First-principles data

zincblende GaN [F-43m, No. 216], uniaxial strain ε = +1% along [111] / revPBE / cell volume per atom: 12.4 Å^3/atom; vs experiment: unstrained GaN (P63mc): volume 11.52 Å³/atom (diffraction)
hexagonal NaLiTe2 [P63/mmc, No. 194], at a pressure of 1.5 GPa / PBE / cell volume per atom: 28.0 Å^3/atom
Sc2AlIn3N6 [C2/m] / PET-OMAD-S (machine-learned potential) / cell volume per atom: 11.4 Å^3/atom
rhombohedral CdZn4Se5 [R3m, No. 160], -0.5% (0001) biaxial strain / MACE-MPA-0 (machine-learned potential) / cell volume per atom: 24.8 Å^3/atom
FeCoB [Cm] / PBE / cell volume per atom: 8.9 Å^3/atom
monoclinic In4Ga2P5As [Pm, No. 6] / PBE / cell volume per atom: 25.0 Å^3/atom
rhombohedral Ga3ScO6 [R3, No. 146], R3 ordering, 50% unlike pairs / PBEsol / cell volume per atom: 10.2 Å^3/atom
YOs4P12 [Im-3] / MACE-MPA-0 (machine-learned potential) / cell volume per atom: 15.5 Å^3/atom
tetragonal WCo2Al [P4/mmm, No. 123] / r2SCAN / cell volume per atom: 12.0 Å^3/atom
tetragonal BaPbZr2O6 [I4mm, No. 107], uniaxial strain ε = +0.5% along [100] / PBEsol / cell volume per atom: 14.6 Å^3/atom
tetragonal Co2HfSi2 [I4/mmm, No. 139], +1.2% (001) biaxial strain / PBEsol / cell volume per atom: 13.1 Å^3/atom
trigonal Ge3C [P3m1, No. 156] / GFN1-xTB (tight binding) / cell volume per atom: 18.6 Å^3/atom
hexagonal TaNbC2 [P-6m2, No. 187], +1.6% (0001) biaxial strain / SevenNet-l3i5 (machine-learned potential) / cell volume per atom: 13.7 Å^3/atom
wurtzite MgO [P63mc] / MACE-MPA-0 (machine-learned potential) / cell volume per atom: 12.1 Å^3/atom; vs experiment: MgO (Fm-3m): volume 9.35 Å³/atom (300 K, diffraction)
monoclinic VNbSi4 [C2/m, No. 12] / SevenNet-0 (machine-learned potential) / cell volume per atom: 13.9 Å^3/atom
rocksalt InP [Fm-3m, No. 225] / PBE / cell volume per atom: 21.5 Å^3/atom; vs experiment: InP (F-43m): volume 25.03 Å³/atom (diffraction)
rhombohedral TaCuAl10 [R-3, No. 148], uniaxial strain ε = +2% along [0001] / EAM (force field) / cell volume per atom: 16.6 Å^3/atom
Nb2CSi [R-3m] / PBEsol / cell volume per atom: 13.9 Å^3/atom
monoclinic ZrTi3O8 [Cm, No. 8] / r2SCAN / cell volume per atom: 12.6 Å^3/atom
trigonal MgSnZnO3 [P3m1, No. 156] / SevenNet-0 (machine-learned potential) / cell volume per atom: 15.4 Å^3/atom
monoclinic SiSn [Pm, No. 6] / PBE / cell volume per atom: 27.8 Å^3/atom
rhombohedral LiCoOSe [R3m, No. 160], at a pressure of 4.5 GPa / PET-OMat-S (machine-learned potential) / cell volume per atom: 11.9 Å^3/atom
rhombohedral PbCdSeTe [R3m, No. 160] / MACE-MPA-0 (machine-learned potential) / cell volume per atom: 29.4 Å^3/atom
trigonal CoPdCu [P-3m1, No. 164], -0.75% (0001) biaxial strain / PBEsol / cell volume per atom: 12.2 Å^3/atom
4H-SiC, uniaxial strain ε = -2% along [11-20] / GFN1-xTB (tight binding) / cell volume per atom: 11.2 Å^3/atom; vs experiment: unstrained SiC (R3m): volume 10.33 Å³/atom (diffraction)
trigonal ScGaN2 [P3m1, No. 156] / SCAN / cell volume per atom: 12.9 Å^3/atom
trigonal PbGe7 [P3m1, No. 156] / PBEsol / cell volume per atom: 24.8 Å^3/atom
rhombohedral AuVO2 [R-3m, No. 166], uniaxial strain ε = +0.75% along [0001] / PBE+D3(BJ) / cell volume per atom: 13.4 Å^3/atom
hexagonal HfCoGa [P-62m, No. 189] / PBEsol / cell volume per atom: 14.7 Å^3/atom
monoclinic Sr4ScNbSe8 [C2/m, No. 12], at a pressure of 4 GPa / PBE / cell volume per atom: 27.1 Å^3/atom
SnSiO4 [P2] / PBEsol / cell volume per atom: 13.9 Å^3/atom
LiF [Fm-3m], at 7.5 GPa / PBE / cell volume per atom: 7.8 Å^3/atom; vs experiment: LiF (Fm-3m) at ambient pressure: volume 8.17 Å³/atom (diffraction)